Simulation summary

Task: estimate the revPBE result for Ti2MoReS8 (Pmm2).
Answer: density of states within about 0.4 eV of the Fermi energy 0.428 states/eV per atom

Task: estimate the PBEsol result for AlGaInP$_3$ (P3m1).
Answer: C$_{13}$ 42.15 GPa, C$_{33}$ 156.7 GPa and C$_{44}$ 36.94 GPa

Task: estimate the PBE+D3(BJ) result for Ta replacing Hf (Ta$_\text{Hf}$) (next to 5 S and 1 Se) in Hf$_2$S$_2$SeTe (Pm) (1 in 8).
Answer: cell parameter a 6.206 Å, b-axis lattice constant 3.542 Å, c lattice constant 12.93 Å, average distance from the impurity site to the 6 nearest atoms 2.520 Å and per-atom volume change ΔV/V$_0$ -1.838 %

Q: What does PBE+rVV10L give for PbGe$_3$ (P$\bar{4}$m2)?
A: The density of states within about 0.4 eV of the Fermi energy is 0.165 states/eV per atom.

Task: estimate the PBEsol result for a SnNaP(11$\bar{2}$0) slab (P6$_3$mc) (3.9 Å film).
Answer: calculated energy gap 0.84 eV
Measurements on bulk SnNaP (P63mc) find an optical gap of 0.95 eV (from a Tauc plot for an indirect gap, at an unstated temperature, by diffuse reflectance).

Task: estimate the PBE result for the (11-20) surface of ordered In0.5Ga0.25Al0.25P (No. 156) (t_film = 8.1 Å).
Answer: ionization energy 5.54 eV

Q: What does PBE give for MgNi2O4 (I41/a)?
A: The density of states within about 0.4 eV of the Fermi energy is 0.410 states/eV per atom, the spin polarization near the Fermi level is 90.50 % and the largest local magnetic moment (spin contribution) is 0.781 μ_B.

Task: estimate the PBE result for Pd replacing Ni (Pd$_\text{Ni}$) (next to 4 Ni) in Ni$_{23}$B$_6$ (Fm$\bar{3}$m) (1 in 23) (remark: doubtful).
Answer: density of states within about 0.4 eV of the Fermi energy 1.044 states/eV per atom, spin polarization near the Fermi level -13.10 % and total magnetization of the cell 1.987 μ_B

Task: estimate the SevenNet-l3i5 (machine-learned potential) result for hexagonal germanium dioxide.
Answer: ΔE$_f$ -1.61 eV/atom
When GeO2 (P3121) is measured, the formation enthalpy is -550 kJ/mol (298 K, thermochemical tables).

Task: estimate the PBE result for the (100) surface of Cu3In2AlO6 (C2/m) (15.2 Å film).
Answer: ionization energy 4.96 eV

Task: estimate the r²SCAN result for the (010) surface of CoNiSi2 (Pmn21) (10.4 Å film).
Answer: work function Φ 5.03 eV

Task: estimate the PBE result for a 2D slab of VZrHfSe$_6$.
Answer: density of states within about 0.4 eV of the Fermi energy 0.441 states/eV per atom, spin polarization near the Fermi level 73.36 %, largest local magnetic moment (spin contribution) 1.188 μ_B and ΔE$_{mix}$ vs. isostructural 2D Hf$_2$VSe$_6$ and 2D Zr$_2$VSe$_6$ -0.022 meV/atom

Task: estimate the r²SCAN result for NaHS (sodium hydrosulfide) (P2$_1$/m).
Answer: ΔE$_f$ -0.83 eV/atom
In experiments on NaHS (R-3m), the formation enthalpy is -0.81957 eV/atom (298 K).

Q: What does SevenNet-0 (machine-learned potential) give for VWN2 (Imm2) (remark: without LO-TO splitting)?
A: The ω$_{max}$(Γ) is 499 cm⁻¹.

Q: What does MACE-MPA-0 (machine-learned potential) give for a CuAgLa(11$\bar{2}$0) slab (P$\bar{6}$m2) (9.2 Å film)?
A: The surface energy per unit area is 0.85 J/m².

Q: What does LDA give for MoSeTe (R3m)?
A: The ΔE$_f$ is -0.45 eV/atom.